{"compound": "antifluorite Mg2Ge", "space_group": "Fm-3m", "system": "S substituting for Ge, 1 in 16", "method": "DFT-r2SCAN", "theoretical largest eigenvalue gap in the neighborhood of the Fermi level [eV]": 0.323, "theoretical HOMO-LUMO energy gap ΔE_HL [eV]": 0.000, "measured": "undoped Mg2Ge (Fm-3m): band gap 0.57 eV (optical indirect gap)"}
{"compound": "orthorhombic In2Ba2O5", "space_group": "Ima2, #46", "system": "Ti on the In site (4-fold site), on 1 of 8 sublattice sites", "method": "DFT-HSE06", "theoretical largest eigenvalue gap in the neighborhood of the Fermi level [eV]": 1.965, "theoretical HOMO-LUMO energy gap ΔE_HL [eV]": 0.000, "measured": "In2Ba2O5 (Ima2): optical gap 2.94 eV (at an unstated temperature, by diffuse reflectance spectroscopy, on a polycrystal)"}
{"compound": "M'-TaYO4", "space_group": "P2/c, #13", "method": "vdW-DF3-opt2", "theoretical largest eigenvalue gap in the neighborhood of the Fermi level [eV]": 4.138, "theoretical HOMO-LUMO energy gap ΔE_HL [eV]": 4.138, "measured": "optical gap 5.1 eV (at an unstated temperature, from absorption and luminescence, on a powder)"}
{"compound": "monoclinic VCaF5", "space_group": "C2/c, #15", "method": "DFT-PBEsol", "remark": "doubtful", "theoretical largest eigenvalue gap in the neighborhood of the Fermi level [eV]": 3.859}
{"compound": "Ge3Si2", "space_group": "C2/c", "system": "neutral Ge interstitial, 50-atom cell", "method": "DFT (LDA)", "theoretical largest eigenvalue gap in the neighborhood of the Fermi level [eV]": 0.321, "theoretical HOMO-LUMO energy gap ΔE_HL [eV]": 0.000, "measured": "Si0.4Ge0.6 (alloy, amorphous): optical gap 1.41 eV (film, hydrogenated alloy)"}
{"compound": "cubic spinel Ga2ZnO4", "method": "HISS", "theoretical largest eigenvalue gap in the neighborhood of the Fermi level [eV]": 5.478, "theoretical HOMO-LUMO energy gap ΔE_HL [eV]": 5.478}
{"compound": "rhombohedral CrSiTe3", "space_group": "R-3, #148", "system": "Ge on the Si site, on 1 of 6 sublattice sites", "method": "r2SCAN+D3(BJ)", "theoretical largest eigenvalue gap in the neighborhood of the Fermi level [eV]": 0.556, "theoretical HOMO-LUMO energy gap ΔE_HL [eV]": 0.556, "measured": "undoped CrSiTe3 (layered rhombohedral R-3): band gap 0.4 eV (single crystal, 300 K, UV-visible absorption)"}
{"compound": "monoclinic AlGaPSb", "space_group": "P2/m, #10", "method": "B1WC", "remark": "doubtful", "theoretical largest eigenvalue gap in the neighborhood of the Fermi level [eV]": 0.537, "theoretical HOMO-LUMO energy gap ΔE_HL [eV]": 0.537}
{"compound": "triclinic MnLiPO5", "space_group": "P-1, #2", "system": "neutral O monovacancy (site 4 of 5), 32-atom simulation cell", "method": "GW (G0W0@r2SCAN)", "theoretical largest eigenvalue gap in the neighborhood of the Fermi level [eV]": 2.745, "theoretical HOMO-LUMO energy gap ΔE_HL [eV]": 2.745}
{"compound": "tetragonal Ga2Te5", "space_group": "I4/m, #87", "method": "LAK", "theoretical largest eigenvalue gap in the neighborhood of the Fermi level [eV]": 1.423, "theoretical HOMO-LUMO energy gap ΔE_HL [eV]": 1.423, "measured": "Ga2Te5 (I4/m): smallest direct gap 1.36 eV (film, optical absorption corrected for scattering)"}
{"compound": "InAl5Sb6", "space_group": "Pm", "system": "Se substituting for Sb (site 6 of 6), 1 in 12", "method": "DFT (LDA)", "theoretical largest eigenvalue gap in the neighborhood of the Fermi level [eV]": 0.217, "theoretical HOMO-LUMO energy gap ΔE_HL [eV]": 0.000}
{"compound": "CuC2N3", "space_group": "Cmcm", "method": "HSE06+D3(BJ)", "theoretical largest eigenvalue gap in the neighborhood of the Fermi level [eV]": 3.703, "theoretical HOMO-LUMO energy gap ΔE_HL [eV]": 3.703}
{"compound": "triclinic Zr2Hf2S3Se5", "space_group": "P1, #1", "system": "neutral S monovacancy (site 2 of 3), 48-atom simulation cell", "method": "HSE06+D3(BJ)", "remark": "doubtful: the moment doesn't fit the electron count, so bands are partly filled on this k-mesh", "theoretical largest eigenvalue gap in the neighborhood of the Fermi level [eV]": 0.417, "theoretical HOMO-LUMO energy gap ΔE_HL [eV]": 0.000, "total spin moment per cell [μ_B]": 1, "largest atomic spin magnetic moment [μ_B]": 0.277}
{"compound": "NaInSeTe", "space_group": "Cc", "method": "DFT-HSE06", "theoretical largest eigenvalue gap in the neighborhood of the Fermi level [eV]": 2.183, "theoretical HOMO-LUMO energy gap ΔE_HL [eV]": 2.183}
{"compound": "Cs2AuMnBr6", "space_group": "I4/mmm", "method": "DFT-PBEsol", "remark": "doubtful", "theoretical largest eigenvalue gap in the neighborhood of the Fermi level [eV]": 0.389}
{"compound": "cubic SnTiBa2O6", "space_group": "Fm-3m, #225", "system": "neutral Ti interstitial, 40-atom simulation cell", "method": "DFT-HSE06", "remark": "doubtful: a hybrid seldom loses a moment, so this one has probably kept a false state from its start", "theoretical largest eigenvalue gap in the neighborhood of the Fermi level [eV]": 1.486, "theoretical HOMO-LUMO energy gap ΔE_HL [eV]": 1.407, "total spin moment per cell [μ_B]": 0.000, "largest atomic spin magnetic moment [μ_B]": 0.673}
{"compound": "orthorhombic HfZnMgO4", "space_group": "Imma, #74", "system": "neutral Zn on the Mg site, 28-atom simulation cell", "method": "DFT-HSE06", "theoretical largest eigenvalue gap in the neighborhood of the Fermi level [eV]": 4.545, "theoretical HOMO-LUMO energy gap ΔE_HL [eV]": 4.545}
{"compound": "tetragonal Cs2SeF2Cl4", "space_group": "I4/mmm, #139", "system": "Bi on the Se site, on 1 of 4 sublattice sites", "method": "DD-PBE0", "theoretical largest eigenvalue gap in the neighborhood of the Fermi level [eV]": 2.432, "theoretical HOMO-LUMO energy gap ΔE_HL [eV]": 2.289, "total spin moment per cell [μ_B]": 1, "largest atomic spin magnetic moment [μ_B]": 0.168}
{"compound": "rhombohedral ordered Ba0.5Sr0.5Te", "space_group": "R3m, #160", "system": "neutral Ba on the Sr site, 28-atom simulation cell", "method": "DFT-r2SCAN", "theoretical largest eigenvalue gap in the neighborhood of the Fermi level [eV]": 2.070, "theoretical HOMO-LUMO energy gap ΔE_HL [eV]": 2.070}
{"compound": "sulphotsumoite (Bi3Te2S)", "system": "Ti on the Bi site (next to 3 Bi), on 1 of 18 sublattice sites", "method": "HSEsol", "theoretical largest eigenvalue gap in the neighborhood of the Fermi level [eV]": 0.211, "theoretical HOMO-LUMO energy gap ΔE_HL [eV]": 0.000, "largest atomic spin magnetic moment [μ_B]": 0.088}
{"compound": "rhombohedral CsCO3", "space_group": "R-3c, #167", "system": "neutral O monovacancy, 40-atom simulation cell", "method": "DFT-PBEsol", "theoretical largest eigenvalue gap in the neighborhood of the Fermi level [eV]": 3.524, "theoretical HOMO-LUMO energy gap ΔE_HL [eV]": 0.000}
{"compound": "monoclinic ZnBe2Se3", "space_group": "Cc, #9", "system": "As on the Se site (site 1 of 3), on 1 of 18 sublattice sites", "method": "HLE17", "theoretical largest eigenvalue gap in the neighborhood of the Fermi level [eV]": 2.983, "theoretical HOMO-LUMO energy gap ΔE_HL [eV]": 0.553}
{"compound": "alpha-V2Cu3O8", "space_group": "P-1, #2", "system": "Fe on the vanadium site, on 1 of 4 sublattice sites", "method": "DFT-r2SCAN", "theoretical largest eigenvalue gap in the neighborhood of the Fermi level [eV]": 0.435, "theoretical HOMO-LUMO energy gap ΔE_HL [eV]": 0.435, "measured": "undoped V2Cu3O8 (P-1): band gap 2.18 eV (powder, diffuse reflectance)"}
{"compound": "tetragonal SnGeSi2O8", "space_group": "P-4, #81", "system": "neutral Sn monovacancy, 48-atom simulation cell", "method": "DFT-r2SCAN", "theoretical largest eigenvalue gap in the neighborhood of the Fermi level [eV]": 2.867, "theoretical HOMO-LUMO energy gap ΔE_HL [eV]": 2.867}
{"compound": "HgGeF6", "space_group": "R-3", "system": "In substituting for Hg, 1 in 4", "method": "DFT-HSE06", "theoretical largest eigenvalue gap in the neighborhood of the Fermi level [eV]": 4.368, "theoretical HOMO-LUMO energy gap ΔE_HL [eV]": 0.000}
{"compound": "monoclinic Al2GaSb3", "space_group": "Cc, #9", "system": "B on the Ga site, on 1 of 6 sublattice sites", "method": "DFT-HSE06", "theoretical largest eigenvalue gap in the neighborhood of the Fermi level [eV]": 1.408, "theoretical HOMO-LUMO energy gap ΔE_HL [eV]": 1.408}
{"compound": "Al2ZnO4 spinel", "space_group": "Fd-3m, #227", "system": "Ti on the Zn site, on 1 of 8 sublattice sites", "method": "DFT-HSE06", "theoretical largest eigenvalue gap in the neighborhood of the Fermi level [eV]": 4.752, "theoretical HOMO-LUMO energy gap ΔE_HL [eV]": 1.272, "total spin moment per cell [μ_B]": 2, "largest atomic spin magnetic moment [μ_B]": 1.442}
{"compound": "LiBC4N4", "space_group": "P-43m", "system": "Si substituting for B, 1 in 4", "method": "DFT-HSE06", "theoretical largest eigenvalue gap in the neighborhood of the Fermi level [eV]": 6.421, "theoretical HOMO-LUMO energy gap ΔE_HL [eV]": 0.308, "total spin moment per cell [μ_B]": 1, "largest atomic spin magnetic moment [μ_B]": 0.074}
{"compound": "rhombohedral Ag2CaC2O6", "space_group": "R-3, #148", "system": "Na on the Ag site, on 1 of 8 sublattice sites", "method": "BLYP+D3(BJ)", "theoretical largest eigenvalue gap in the neighborhood of the Fermi level [eV]": 1.731, "theoretical HOMO-LUMO energy gap ΔE_HL [eV]": 1.731}
{"compound": "tetragonal TaSrNO2", "space_group": "I4cm, #108", "method": "r2SCAN+D3(BJ)-ATM", "theoretical largest eigenvalue gap in the neighborhood of the Fermi level [eV]": 1.854, "theoretical HOMO-LUMO energy gap ΔE_HL [eV]": 1.854, "measured": "TaSrNO2 (perovskite, I4/mcm): optical gap 2.1 eV (powder, from absorption onset wavelength, diffuse reflectance)"}
{"compound": "trigonal Pt2SnS4Se2", "space_group": "P3m1, #156", "method": "r2SCANh", "theoretical largest eigenvalue gap in the neighborhood of the Fermi level [eV]": 1.358, "theoretical HOMO-LUMO energy gap ΔE_HL [eV]": 1.358}
{"compound": "monoclinic Al5GaP5As", "space_group": "Pm, #6", "method": "DFT-HSE06", "theoretical largest eigenvalue gap in the neighborhood of the Fermi level [eV]": 2.136, "theoretical HOMO-LUMO energy gap ΔE_HL [eV]": 2.136}